Simulation summary

## tetragonal LaFeSiH (P4/nmm, #129)
DFT-r2SCAN results
volume: 16.6 Å3/atom

## orthorhombic strontium lead oxide (SrPbO2) (Fdd2, #43)
rev-vdW-DF2 results
volume: 17.8 Å3/atom

## V2Be3Si (R-3m)
DFT-r2SCAN results
volume: 10.2 Å3/atom

## FeF3 (I4/mmm)
r2SCAN+U results
volume: 13.6 Å3/atom
lab value: FeF3 (R-3c): volume 12.98 Å³/atom (diffraction)

## rhombohedral Li-Rh-Be compound Li2Rh2Be15 (R-3m, #166)
DFT-PBE results
volume: 9.8 Å3/atom

## tetragonal KAu2GeTe4 (I-42m, #121)
DFT-r2SCAN results
volume: 31.2 Å3/atom

## orthorhombic Zr2Sn2Se5S (Pmn2_1, #31)
HSE06+D3 results
volume: 24.9 Å3/atom

## Na3As (Fm-3m)
HSEsol results
volume: 21.9 Å3/atom
lab value: Na3As (P63/mmc): volume 25.17 Å³/atom (diffraction)